Computed values

Q: What does HSE give for CuHg₂AlS₄ (space group I4̄)?
A: The computed smallest direct gap is 1.34 eV, the computed Eg^SOC is 1.32 eV and the computed smallest same-k valence-to-conduction gap with SOC is 1.32 eV.

Task: estimate the r2SCAN+rVV10 result for InRuI₆ (space group C2).
Answer: computed smallest direct gap 0.32 eV and computed Eg^SOC 0.17 eV

Q: What does HSE give for NaAlOSe (space group Pmc2₁)?
A: The computed smallest direct gap is 4.29 eV and the computed Eg^SOC is 4.00 eV.

Q: What does HSE give for Ag₂Mn(BO₃)₂ (space group R3̄)?
A: The computed smallest direct gap is 2.70 eV.

Q: What does r2SCAN+rVV10 give for ordered Cs₀.₅K₀.₅I₀.₅Br₀.₅ (space group R3m)?
A: The computed smallest direct gap is 4.35 eV and the computed Eg^SOC is 4.05 eV.

Q: What does GW (G0W0 from r2SCAN) give for YBiO3 (space group Pnma)?
A: The computed smallest direct gap is 4.42 eV, the quasiparticle renormalization factor Z at the VBM is 0.77, the quasiparticle renormalization factor Z at the CBM is 0.82, the computed Eg^SOC is 4.02 eV and the computed smallest same-k valence-to-conduction gap with SOC is 4.02 eV.
In the lab, YBiO3 (defective fluorite-type cubic, Fm-3m) shows a smallest direct gap of 3.6 eV (film, spectroscopic ellipsometry and optical transmission).

Q: What does HSE give for (NH₄)₄(HTeOF₃)(HTeSO₅F₃)(SO₄) (space group P1)?
A: The computed smallest direct gap is 6.14 eV, the computed Eg^SOC is 6.03 eV and the computed smallest same-k valence-to-conduction gap with SOC is 6.03 eV.

Task: estimate the HSE result for Ba₂CaUO₆ (space group C2/m).
Answer: computed smallest direct gap 4.13 eV, computed Eg^SOC 3.82 eV and computed smallest same-k valence-to-conduction gap with SOC 3.83 eV

Task: estimate the HSE result for SrPbI4 (space group P2/m).
Answer: computed smallest direct gap 3.73 eV, computed Eg^SOC 2.91 eV and computed smallest same-k valence-to-conduction gap with SOC 2.96 eV

Q: What does r²SCAN give for Na₃Ce₂PuS₆ (space group C2/m)?
A: The computed smallest direct gap is 0.42 eV and the computed Eg^SOC is 0.49 eV.

Q: What does HSE give for ordered Cs₀.₅K₁.₅CuAs (space group Pm)?
A: The computed smallest direct gap is 1.57 eV and the computed Eg^SOC is 1.57 eV.

Q: What does HSE give for Cs₃Rb₂UO₆ (space group C2/m)?
A: The computed smallest direct gap is 0.88 eV.

Task: estimate the r²SCAN result for CsNa₂TcO₄ (space group I4̄2m).
Answer: computed smallest direct gap 1.65 eV

Q: What does HSE give for KAg₃S₂ (space group Fd3̄m)?
A: The computed smallest direct gap is 2.33 eV and the computed Eg^SOC is 2.32 eV.

Task: estimate the HSE result for EuSnS2 (space group P21/c).
Answer: computed smallest direct gap 1.55 eV

Q: What does HSE give for ordered Sr₀.₅Ca₁.₅Si (space group Pmc2₁)?
A: The computed smallest direct gap is 0.81 eV and the computed Eg^SOC is 0.80 eV.